{"compound": "Cs2VI3F", "space_group": "Immm", "system": "+1% uniaxial strain along [010]", "method": "HSE06 hybrid DFT", "largest spin moment on one atom [μB]": 2.479, "energy relative to the unstrained cell [meV/atom]": 0.385, "uniaxial stress, positive in tension [GPa]": 0.325}
{"compound": "MnS2", "space_group": "R-3m, #166", "method": "r2SCAN meta-GGA", "largest spin moment on one atom [μB]": 3.159, "experimental value": "MnS2 (pyrite, Pa-3): ordered moment 5 μB (for Mn)"}
{"compound": "TaIrCoAl", "space_group": "R3m", "system": "-3% biaxial strain in the (110) plane", "method": "DFT-LDA", "largest spin moment on one atom [μB]": 1.034}
{"compound": "RuBr3", "space_group": "C2/m, #12", "method": "r2SCAN meta-GGA", "largest spin moment on one atom [μB]": 0.809, "experimental value": "RuBr3 (BiI3-type honeycomb, R-3): ordered moment 0.74 μB (for Ru, 3 K, neutron powder diffraction)"}
{"compound": "FeGa2Se4", "space_group": "I-4, #82", "method": "r2SCAN meta-GGA", "largest spin moment on one atom [μB]": 3.353}
{"compound": "NaMoTl2F6", "space_group": "Fm-3m, #225", "system": "+2% biaxial strain in (111), no Poisson relaxation", "method": "EV93", "largest spin moment on one atom [μB]": 2.611}
{"compound": "Eu2O2Se", "space_group": "P-3m1, #164", "system": "-1% strain applied along the [11-20] axis", "method": "HSE06 hybrid DFT", "largest spin moment on one atom [μB]": 5.972, "energy relative to the unstrained cell [meV/atom]": 0.808, "uniaxial stress, positive in tension [GPa]": -1.442}
{"compound": "Ba2CrSbO6", "space_group": "Fm-3m", "method": "N12", "largest spin moment on one atom [μB]": 2.675}
{"compound": "CuSnO3", "space_group": "Pmma, #51", "method": "MS0", "largest spin moment on one atom [μB]": 0.730}
{"compound": "DyAg3Ga2", "space_group": "P6/mmm", "system": "on the lattice of DyCu3Ga2", "method": "r2SCAN meta-GGA", "largest spin moment on one atom [μB]": 4.681}
{"compound": "KLu2FeO6", "space_group": "R-3, #148", "method": "PBEsol+SOC", "largest spin moment on one atom [μB]": 2.300, "largest orbital moment on one atom, in size [μB]": 0.012}
{"compound": "rhombohedral LaFeO3", "system": "-1% strain applied along the [0001] axis", "method": "HSE06 hybrid DFT", "largest spin moment on one atom [μB]": 4.187, "experimental value": "unstrained LaFeO3 (Pnma): ordered moment 4.6 μB (for Fe)"}
{"compound": "MnPtF6", "space_group": "R-3", "system": "+2% uniaxial strain along [11-20]", "method": "HISS", "largest spin moment on one atom [μB]": 4.472}
{"compound": "AgCuF6", "space_group": "R-3, #148", "method": "HISS", "largest spin moment on one atom [μB]": 1.328}
{"compound": "LiRuBr6", "space_group": "R-3, #148", "method": "r2SCAN meta-GGA", "remark": "not the ground state", "largest spin moment on one atom [μB]": 1.806}
{"compound": "Rb2VF4", "space_group": "I4/mmm", "method": "DFT (PBEsol)", "largest spin moment on one atom [μB]": 2.320}